Calculated properties

Cd₃MgS₃Se [P3m1, No. 156], external pressure of 4 GPa | HSE | volume: 24 Å³/atom
AgNi₄Sn [F4̄3m, No. 216] | r2SCAN+rVV10 | volume: 13 Å³/atom
AlInSb₂ [P4̄m2, No. 115] | PET-OMAD-S (machine-learned potential) | volume: 32 Å³/atom
CuInSr [C2/m, No. 12] | HSE | volume: 26 Å³/atom
O₂S₂Ti₃Zr [P3m1, No. 156] | HSE | volume: 13 Å³/atom
Ca2Si [Fm-3m], +3% uniaxial strain along [001] | r²SCAN | volume: 31 Å³/atom
TiYZr [P3m1, No. 156] | GGA-PBEsol | volume: 23 Å³/atom
Sb2SO6 [C2/c] | r²SCAN | volume: 14 Å³/atom
HgMg₃STe₃ [Amm2, No. 38] | MACE-MPA-0 (machine-learned potential) | volume: 33 Å³/atom
Au2CrO2 [P-3m1], -1% biaxial strain in the (0001) plane | r2SCAN+rVV10 | volume: 13 Å³/atom
H₄SeTe₃Tl₄ [P1, No. 1] | HSE06+D3 | volume: 29 Å³/atom
C₃Sc₄ [I4̄3d, No. 220] | PET-OMat-S (machine-learned potential) | volume: 14 Å³/atom
InN₄Sc₂Y [R3m, No. 160] | r²SCAN | volume: 13 Å³/atom
potassium tetrabromopalladate(II) (K₂PdBr₄) [I4/mmm, No. 139] | r²SCAN | volume: 34 Å³/atom [experiment: K2PdBr4 (P4/mmm): volume 33.79 Å³/atom (diffraction)]
BaCuInZn [R3m, No. 160] | GGA-PBEsol | volume: 25 Å³/atom
TiPSe [Immm] | GGA-PBEsol | volume: 16 Å³/atom